Simulation summary

According to CHGNet 0.3.0 (machine-learned potential), Ge3Si5 in Cmm2, orthorhombic (at 4 GPa) has an average volume per atom of 20.7 Å^3/atom.
Experiment gives CaLi2 (P63/mmc) a volume of 28.97 Å³/atom (diffraction). According to PBEsol, C14 Laves phase CaLi2 in P6_3/mmc, hexagonal has an average volume per atom of 27.1 Å^3/atom.
At the PET-MAD-S 1.6+D3(BJ) (machine-learned potential) level, Y2TaNbO8 in C222 (+2.4% uniaxial strain along [001]) shows an average volume per atom of 14.7 Å^3/atom.
According to GFN1-xTB (tight binding), MoNbSe8W2 in Pmm2, orthorhombic has an average volume per atom of 18.7 Å^3/atom.
As measured, unstrained ScSe (Fm-3m) has a volume of 20.09 Å³/atom (diffraction). At the PBEsol level, rock-salt scandium monoselenide in Fm-3m, cubic (+0.8% uniaxial strain along [111]) shows an average volume per atom of 19.7 Å^3/atom.
According to r2SCAN, Hg3Sb2 in Pn-3m has an average volume per atom of 31.8 Å^3/atom.
According to LDA, Ge3Si in P-4m2, tetragonal has an average volume per atom of 21.2 Å^3/atom.
According to PBEsol, AlGaNd2O6 in R-3, rhombohedral (-1.5% biaxial strain in the (0001) plane) has an average volume per atom of 10.7 Å^3/atom.
At the PBE level, indium gallium zinc oxide (InGaZnO4) in R3m, rhombohedral (+1.6% uniaxial strain along [11-20]) shows an average volume per atom of 12.2 Å^3/atom.
At the PET-OMat-S (machine-learned potential) level, O9Pb3Ti2Zr in Pmm2, orthorhombic (+1% biaxial strain in the (010) plane) shows an average volume per atom of 14.5 Å^3/atom.
According to LDA, Cl4MgZn in P-4m2, tetragonal (-2% uniaxial strain along [110]) has an average volume per atom of 22.0 Å^3/atom.
According to PBEsol, RbCOF3 in P21/c has an average volume per atom of 15.8 Å^3/atom.
At the PBEsol level, InN6Sc5 in C2/m, monoclinic (-1% biaxial strain in the (100) plane) shows an average volume per atom of 11.2 Å^3/atom.
According to PBE, K2TaNbO6 in P4mm (-1.6% biaxial strain in the (001) plane) has an average volume per atom of 13.2 Å^3/atom.
At the r2SCAN level, BiGaS2Te in Imm2, orthorhombic shows an average volume per atom of 33.2 Å^3/atom.
According to PET-OMAD-S (machine-learned potential), Si2VW in Pmm2, orthorhombic (+2.4% biaxial strain in the (010) plane) has an average volume per atom of 14.0 Å^3/atom.
At the r2SCAN level, GeS12Si2Sn3 in P2, monoclinic (at 2.5 GPa) shows an average volume per atom of 23.0 Å^3/atom.
According to PET-MAD-S 1.6 (machine-learned potential), AsNb8P7 in C2, monoclinic (+1.5% biaxial strain in the (001) plane) has an average volume per atom of 16.6 Å^3/atom.
At the PBE level, CCo4Mo6Ni2 in Fd-3m, cubic shows an average volume per atom of 12.3 Å^3/atom.
According to SevenNet-0 (machine-learned potential), HfN2V in Pmmm, orthorhombic (-1.5% biaxial strain in the (001) plane) has an average volume per atom of 10.3 Å^3/atom.
At the r2SCAN+D3(BJ) level, PtSTe in P3m1, trigonal (at 0.5 GPa) shows an average volume per atom of 20.6 Å^3/atom.
At the AM05 level, HMg2P in P-6m2, hexagonal (at 6 GPa) shows an average volume per atom of 17.8 Å^3/atom.
At the LDA level, CGe8Si7 in Cm, monoclinic (-2.4% uniaxial strain along [001]) shows an average volume per atom of 19.2 Å^3/atom.
As measured, unstrained MnCr2O4 (Fd-3m) has a volume of 10.72 Å³/atom (diffraction). According to rigid-ion Morse (force field), MnCr2O4 in F-43m (-2% biaxial strain in the (001) plane) has an average volume per atom of 10.8 Å^3/atom.